## Hf2ZrS3Se3 [P3m1]
SG4 results
remark: doubtful: it includes the strain energy of another functional's geometry
ΔEf: -1.43 eV atom⁻¹

## rhombohedral Zr₂InAs [R3m]
PBEsol results
average volume per atom: 21.8 Å^3/atom

## orthorhombic Sn₂Si₂CGe₃ [Amm2], at 8 GPa
PBEsol results
average volume per atom: 19.5 Å^3/atom

## Sc3AlN [P63/mmc]
PBEsol results
theoretical E_gap: 0.00 eV

## TiW2O8 [C2/m], on the lattice of ZrW2O8
DD-RSH-CAM results
theoretical E_gap: 5.03 eV

## cubic Mn₂CoGe [F-43m], biaxially strained by -2% in the (001) plane
PBEsol results
DOS within ~0.2 eV of EF: 0.780 states/eV per atom
mean Fermi speed: 1.276 10⁵ m/s
spin polarization around the Fermi energy: 93.49 %
maximum local spin moment: 2.574 μ_B
strain energy Es: 5.017 meV per atom
average in-plane stress (tensile positive): -3.709 GPa

## Ti3AuN [Pm-3m]
MS1 results
ΔEf: -1.14 eV atom⁻¹

## triclinic Cs₂Ag₂HfSe₃S [P1]
PBEsol results
ΔEf: -1.01 eV atom⁻¹

## orthorhombic MoCu [Pmma]
r2SCAN results
average volume per atom: 13.6 Å^3/atom

## Mg2HgO3 [P-6m2]
MACE-MPA-0 (machine-learned potential) results
bulk elastic modulus: 94 GPa

## ZnCd3STe3 [Cm]
HSE06 results
polycrystalline P-wave velocity: 3.557 km s⁻¹
transverse sound velocity vt of the polycrystalline aggregate: 1.798 km s⁻¹
θD^el: 191.2 K

## monoclinic WNb₂C₃ [Cm]
PET-MAD-S 1.6 (machine-learned potential) results
remark: without LO-TO splitting
highest phonon wavenumber at q = 0 (without LO–TO splitting): 610 cm⁻¹

## trigonal CsLiCdO₂ [P3m1]
HSE06 results
theoretical direct gap Eg,dir: 2.742 eV

## tetragonal BeO [P4₂/mnm], -1% [110] uniaxial strain
MN15 results
theoretical E_gap: 10.73 eV
measured: unstrained BeO (P63mc): band gap = 10.59 eV (ground-state structure, not zinc-blende; at Γ)

## tetragonal Mg₂SiGeAs₄ [I-4]
WC results
effective mass of electrons: 0.09 m0

## monoclinic VPtGe [P2₁/m]
BEEF-vdW results
average volume per atom: 14.9 Å^3/atom

## monoclinic Li₂TeIBr₅ [Cm], +1% [100] uniaxial strain
rVV10 results
strain energy Es: 0.292 meV per atom
applied uniaxial stress (σ > 0 for tension): 0.322 GPa

## rhombohedral Ta₂GaC [R3m]
PBEsol results
min. optical phonon freq. at Γ (imag. as negative): 110.8 cm⁻¹

## monoclinic TaVPd₁₀ [C2/m]
PBEsol results
remark: without LO-TO splitting
highest phonon wavenumber at q = 0 (without LO–TO splitting): 241 cm⁻¹

## hexagonal Ti₃Cu₄Si₂ [P-62m]
PBEsol results
DOS within ~0.2 eV of EF: 0.467 states/eV per atom
Voigt–Reuss–Hill shear modulus: 87.56 GPa
E_Hill: 222.8 GPa
C11: 265.0 GPa
C12: 97.60 GPa
C13: 126.2 GPa

## tetragonal MgHfN₂ [I-42d]
HSE06 results
remark: doubtful: it includes the strain energy of another functional's geometry
ΔEf: -1.33 eV atom⁻¹

## MgAu2SiSe4 [Pmn21]
HSE06 results
remark: without LO-TO splitting
highest phonon wavenumber at q = 0 (without LO–TO splitting): 435 cm⁻¹

## CS2 [Cmce], at 3 GPa
HSE06+D3 results
remark: without LO-TO splitting
highest phonon wavenumber at q = 0 (without LO–TO splitting): 1600 cm⁻¹
measured: CS2 (Cmce) at ambient pressure: highest zone-centre phonon = 1530 cm⁻¹ (ATR infrared)

## hexagonal Ta₄GaGeC₂ [P-6m2]
r2SCAN+D3(BJ)-ATM+SOC results
ΔEf: -0.58 eV atom⁻¹